DFT results

At the r²SCAN level, KCo<sub>2</sub>In<sub>9</sub> (P6/mmm) shows a shear modulus of 35.3 GPa and a Young's modulus of 88 GPa.

At the r2SCAN+rVV10 level, Pb<sub>4</sub>HgS<sub>5</sub> (C2) shows a net magnetic moment of 0.0 μB per atom.

At the derived from a Pourbaix diagram (r2SCAN+U, with tabulated energies of ions and oxides) level, MnSnO<sub>4</sub> (P2<sub>1</sub>/c) shows a largest driving force per Mn atom to decompose in water at pH 0 from 1.23 to 1.8 V of 0.94 eV.

According to r2SCAN+U, KMgCrF<sub>6</sub> (R-3m) has a formation energy of -3.3 eV per atom.

At the r2SCAN+rVV10 level, La2MoN4 (P21) shows a density of 6.02 g/cm³ and a cohesive energy of 6.11 eV/atom.

At the r²SCAN level, Li2ZnTiO4 (C2221) shows an electronic permittivity by r2SCAN of 3.32.

At the HSE06 level, AgS (C2/m) shows a calculated least direct gap of 1.79 eV.

At the r²SCAN level, RbNaGa2H4 (P21/m) shows an energy above competing phases of 16 meV/atom.

According to PBEsol, MgRhIrH<sub>6</sub> (I4mm) has a net magnetic moment of 0.0 μB per atom.

At the HSE06 level, K2HfCl6 (Fm-3m) shows a calculated band gap of 5.3 eV.

According to r²SCAN, TmNi2Sn (Fm-3m) (no spin) has a volume of 16 Å³ per atom.

At the r²SCAN level, TmMn<sub>6</sub>Fe<sub>6</sub> (Cm) (remark: 4f levels left out) shows a calculated band gap of 0.0 eV.

At the r²SCAN level, CaMg<sub>3</sub>VO<sub>5</sub> (R3m) shows a volume of 10 Å³ per atom.

According to r²SCAN, Sc2CoC3 (Amm2) has a density of 4.70 g/cm³, an energy above competing phases of 13 meV/atom, a cohesive energy of 6.40 eV/atom and a states at Fermi level of 0.23 per eV per atom.

According to r²SCAN, LiVH4 (P4/mmm) has a formation energy of -0.3 eV per atom.

According to r2SCAN+rVV10, CuICl (P2<sub>1</sub>/c) has a formation energy of -0.5 eV per atom.

At the r2SCAN+U level, Zn<sub>2</sub>Ni<sub>3</sub>TeO<sub>8</sub> (R-3m) shows a net magnetic moment of 0.0 μB per atom.

According to r2SCANh, tetragonal CaTiO3 (I4/mcm) has a calculated least direct gap of 3.61 eV, a density of 4.07 g/cm³ and an energy above competing phases of 17 meV/atom. Experiment gives CaTiO3 (orthorhombic perovskite, Pnma) a smallest direct gap of 3.5 eV (Gamma-Gamma, approximate). Experiment gives CaTiO3 (perovskite, Pnma) a density of 4.01 g/cm³ (specific gravity).

According to r2SCAN+rVV10, δ-cesium lead triiodide (Pnma) has a shear modulus of 8 GPa and a Young's modulus of 20 GPa.

At the r2SCAN+U level, CrMoCl<sub>6</sub> (P-31m) shows a volume of 27 Å³ per atom.

According to HSE06, scheelite-type PWO has a volume of 15 Å³ per atom. When it is measured, the volume is 14.81 Å³/atom (290 K, diffraction).

At the r²SCAN level, Cs<sub>2</sub>P<sub>4</sub>O<sub>11</sub> (C2) shows an electronic permittivity by r2SCAN of 2.27.

According to PBEsol+DMFT at 600 K with a fixed double counting, paramagnetic, Co<sub>2</sub>TeSe (P-6m2) (double counting: fixed, kelvin: 600) has a paramagnet's gap by DMFT of 0.0 eV, a mass enhancement by DMFT of 2.8, an electronic heat capacity coefficient γ by DMFT, per formula unit of 27.5 mJ/(mol K²), a paramagnet's largest lasting local moment along one axis by DMFT of 0.9 μB and a largest instantaneous local moment along one axis by DMFT of 1.58 μB.

At the r²SCAN level, Sc<sub>4</sub>Be<sub>3</sub>Ge<sub>4</sub> (P3m1) shows a density of 4.51 g/cm³, an energy above competing phases of 99 meV/atom, a cohesive energy of 4.51 eV/atom and a states at Fermi level of 0.41 per eV per atom.

According to r²SCAN, CaPt(CN)<sub>2</sub> (P2<sub>1</sub>/m) has a formation energy of -0.4 eV per atom.

At the r²SCAN level, TaCoOsGe (F-43m) shows a formation energy of -0.2 eV per atom.

According to HSE06, α-chromium oxyhydroxide (R3m) has a calculated least direct gap of 4.92 eV.

At the r²SCAN level, AuCd (P31m) shows a volume of 19 Å³ per atom. As measured, it has a volume of 18.32 Å³/atom (diffraction).

According to vdW-DF-cx, TlSbO2 (C2/c) has a density of 7.44 g/cm³ and an energy above competing phases of -14 meV/atom.

According to rev-vdW-DF2, Ga<sub>2</sub>ZrI<sub>6</sub> (P-31m) has a formation energy of -0.6 eV per atom.

At the r2SCAN+D4 level, N3S4Cl (Cmcm) shows a formation energy of 0.3 eV per atom.

At the r²SCAN level, CsAlTiO<sub>4</sub> (F-43m) shows a highest zone-centre line's slope with pressure of 13.90 cm⁻¹ per GPa, a highest zone-centre line's Grüneisen parameter of 1.42, a highest Raman-active line's slope with pressure of 13.90 cm⁻¹ per GPa, a least Grüneisen parameter of a zone-centre line above 50 cm⁻¹ of -0.72, a bulk modulus under hydrostatic pressure of 99 GPa and a highest vibration at Γ, without the longitudinal shift of 973 cm⁻¹.